Computed values

At the HSE06 level, LiPrS2 (space group I41/amd) (remark: 4f levels left out) shows a calculated band gap of 2.71 eV.
According to HSE06, ZnInGaO4 (space group R3m) has a calculated band gap of 3.05 eV. In experiments on ZnInGaO4 (R-3m), the band gap is 3.27 eV (powder, optical gap).